DFT results

MgZn4Se2Te3 [R3m], +1% uniaxial strain along [1-100] | HSE06 | lattice constant a 4.283 Å | lattice constant c 52.43 Å | density 4.977 g/cm³ | mean distance to the nearest neighbour 2.572 Å | shortest distance from Mg to its first shell of neighbours 2.713 Å | longest distance from Mg to its first shell of neighbours 2.794 Å
Sc3AlN4 [Cmmm] | r2SCAN | lattice constant a 6.217 Å | lattice constant b 8.851 Å | lattice constant c 3.117 Å | density 4.219 g/cm³ | mean distance to the nearest neighbour 2.178 Å
Ga3PAs2 [I-4m2] | r2SCAN | lattice constant a 3.958 Å | lattice constant c 16.76 Å | density 4.933 g/cm³ | mean distance to the nearest neighbour 2.413 Å
V3Zn6Al2Ga [C2/m], under 4 GPa pressure | r2SCAN | lattice constant a 9.303 Å | lattice constant b 5.275 Å | lattice constant c 6.523 Å | density 6.940 g/cm³ | mean distance to the nearest neighbour 2.631 Å | shortest distance from Ga to its first shell of neighbours 2.626 Å
Al3B2As5 [I-4m2] | r2SCAN | lattice constant a 3.727 Å | lattice constant c 27.32 Å | density 4.176 g/cm³ | mean distance to the nearest neighbour 2.291 Å
IrRh3 [P-6m2] | r2SCAN | lattice constant a 2.709 Å | lattice constant c 8.740 Å | density 14.97 g/cm³ | mean distance to the nearest neighbour 2.687 Å
ordered Sc0.25In0.5Al0.25N [C2/m] | r2SCAN | lattice constant a 10.49 Å | lattice constant b 3.171 Å | lattice constant c 5.497 Å | density 6.594 g/cm³ | mean distance to the nearest neighbour 2.177 Å | β of the conventional cell 100.1 °
Al2O3 [R-3] | r2SCAN | lattice constant a 4.800 Å | lattice constant c 13.39 Å | density 3.801 g/cm³ | mean distance to the nearest neighbour 1.846 Å; vs expt.: Al2O3 (hexagonal, R-3c): density = 3970 kg/m³
Ag2CdGeSe3Te [Cm], -0.8% biaxial strain in the (010) plane | r2SCAN | lattice constant a 8.506 Å | lattice constant b 8.487 Å | lattice constant c 7.388 Å | density 5.765 g/cm³ | mean distance to the nearest neighbour 2.508 Å | shortest distance from Te to its first shell of neighbours 2.593 Å
ordered Mg0.2Zn0.8Se0.2Te0.8 [Imm2] | r2SCAN | lattice constant a 4.304 Å | lattice constant b 4.306 Å | lattice constant c 30.55 Å | density 5.134 g/cm³ | mean distance to the nearest neighbour 2.617 Å
ScOCl [Pmmn] | r2SCAN+D3(BJ) | lattice constant a 3.459 Å | lattice constant b 3.941 Å | lattice constant c 8.099 Å | density 2.900 g/cm³ | mean distance to the nearest neighbour 2.213 Å | mean distance from Sc to its 4 nearest neighbours 2.102 Å; vs expt.: a = 3.465, b = 3.955, c = 8.178 Å (on the paper's own axes)
LaGaSe2 [P21] | r2SCAN | lattice constant a 4.183 Å | lattice constant b 6.897 Å | lattice constant c 7.285 Å | density 6.021 g/cm³ | mean distance to the nearest neighbour 2.682 Å | β of the conventional cell 105.8 °
Ba2ScSbO6 [Fm-3m] | r2SCAN | lattice constant a 8.221 Å | density 6.424 g/cm³ | mean distance to the nearest neighbour 2.191 Å | mean distance from Ba to its 12 nearest neighbours 2.907 Å; vs expt.: a = 8.2 Å (powder X-ray diffraction); Ba2ScSbO6 (tetragonal): density = 6.54 g/cm³
ordered Ge1.5Si1.5C [Pmm2], under 4.5 GPa pressure | r2SCAN | lattice constant a 3.481 Å | lattice constant b 3.520 Å | lattice constant c 9.994 Å | density 4.424 g/cm³ | mean distance to the nearest neighbour 2.111 Å | shortest distance from Si to its first shell of neighbours 1.996 Å
BaVN3 [Cmcm], at 8 GPa | r2SCAN | lattice constant a 4.174 Å | lattice constant b 12.35 Å | lattice constant c 5.632 Å | density 5.268 g/cm³ | mean distance to the nearest neighbour 1.796 Å | shortest distance from Ba to its first shell of neighbours 2.763 Å
PbSe2 [I4/mcm], under 1.5 GPa pressure | r2SCAN | lattice constant a 6.427 Å | lattice constant c 7.707 Å | density 7.618 g/cm³ | mean distance to the nearest neighbour 2.637 Å | shortest distance from Pb to its first shell of neighbours 3.171 Å | longest distance from Pb to its first shell of neighbours 3.171 Å; vs expt.: PbSe2 (I4/mcm) at ambient pressure: a = 6.427, c = 7.703 Å (powder X-ray diffraction)